Calculated properties

ordered Cu₂Al₀.₅Ga₀.₅ (Pmmm) by HSEsol -> calculated band-gap energy 0.00 eV
ZrSnSi₄CGe₅ (R3) by optB86b-vdW -> calculated band-gap energy 0.00 eV
Sc5HfAu4 (P4/mmm) by r2SCAN meta-GGA -> calculated band-gap energy 0.00 eV
RbAgSiCl₆ (P312), at a pressure of 2 GPa by HSE06 hybrid DFT -> calculated band-gap energy 4.30 eV
ordered Pt₂CuIn₀.₅Ga₀.₅ (P4/mmm), keeping the Pt₄Ag₂InGa lattice by DFT (PBEsol) -> calculated band-gap energy 0.00 eV
Fe6Pt5Ni (Immm), -1% biaxial strain in the (100) plane by r2SCAN meta-GGA -> calculated band-gap energy 0.00 eV
ordered Si₀.₅Ge₀.₂₅Sn₀.₂₅ (Pmm2), biaxial ε∥ = +1.5%, (001) plane by B3PW91 -> calculated band-gap energy 1.05 eV
Ba₂RuHgO₆ (Fm-3m) by DFT-LDA -> calculated band-gap energy 0.00 eV
CaZnOS (P63mc) by HSE06 hybrid DFT -> calculated band-gap energy 4.13 eV; vs measured: band gap 3.7 eV (experimental value quoted from Sambrook et al. 2007)
Cs4Li3AgTi2Te8 (C2), +2% biaxial strain in the (001) plane by HSE06 hybrid DFT -> calculated band-gap energy 2.11 eV
Pb₃BeSSe₃ (Cm) by r2SCAN meta-GGA -> calculated band-gap energy 1.25 eV
C28H22O2S4 (P21/c), at 3 GPa by DD-r²SCANH -> calculated band-gap energy 1.78 eV
ordered Sn₁.₅SiGe₀.₅N₄ (Cm), at a pressure of 2.5 GPa by HSE06 hybrid DFT -> calculated band-gap energy 2.48 eV
C₂H₇N₃S₂ (P-1), at a pressure of 2 GPa by DD-r²SCANH -> calculated band-gap energy 3.10 eV
Ag₂CdSnSTe₃ (Cm), 67% unlike-species pairs, Cm ordering by HSE06 hybrid DFT -> calculated band-gap energy 0.65 eV
KIrSe2 (P-3m1), on the lattice of KIrS2 by r2SCAN meta-GGA -> calculated band-gap energy 1.42 eV
MnCo₄Te₆ (R-3) by DFT-LDA (remark: not the ground state) -> calculated band-gap energy 0.00 eV
C₄H₁₂F₄O₂Te₂Pb₂ (P-1), at a pressure of 4.5 GPa by LC-ωPBE -> calculated band-gap energy 9.38 eV
Pt₂ZnIn₂ (P-3m1), at a pressure of 8 GPa by HSEsol -> calculated band-gap energy 0.00 eV
C₁₄H₁₂Ag₂F₆N₄S₄ (P-1) by DD-PBE0 -> calculated band-gap energy 3.82 eV
Ga6Al2Se5S3 (P3m1) by GW (G₀W₀@r²SCAN) -> calculated band-gap energy 2.09 eV
Pb₄HgS₅ (I4/mmm) by OFR2 -> calculated band-gap energy 0.17 eV
Co₂Ag₂Ir₃ (Cm) by HISS -> calculated band-gap energy 0.00 eV
Fe₈Al₃ (R-3m), ferromagnetic by r2SCAN meta-GGA -> calculated band-gap energy 0.00 eV
stannite Cu2ZnSiTe4 (I-42m), -1.5% biaxial strain in the (110) plane by evGW0@r²SCAN -> calculated band-gap energy 0.69 eV; vs measured: unstrained Cu2ZnSiTe4 (tetragonal, I-42m): band gap 1.47 eV
perfluoropentacene (C2/m) by DD-r²SCANH -> calculated band-gap energy 4.24 eV; vs measured: C22F14 (P21/c): band gap 2.5 eV (film, 10 nm)
ZnSiSe (P3m1), at a pressure of 1 GPa by DFT (PBEsol) -> calculated band-gap energy 0.00 eV
CsNaOsO₄ (I-4) by DFT-LDA -> calculated band-gap energy 0.85 eV
C₄Cl₃CoO₄Si (R3), +1.5% uniaxial deformation along [11-20] by DD-PBE0 -> calculated band-gap energy 7.45 eV
sodium dimolybdate (P-1) by PBE0-1/3 -> calculated band-gap energy 6.41 eV
PbZnTe₂ (I-42d) by GW (G₀W₀@r²SCAN) -> calculated band-gap energy 1.27 eV
Nb₂Co₈NiTi (P3m1) by PBEsol+DMFT -> calculated band-gap energy 0.00 eV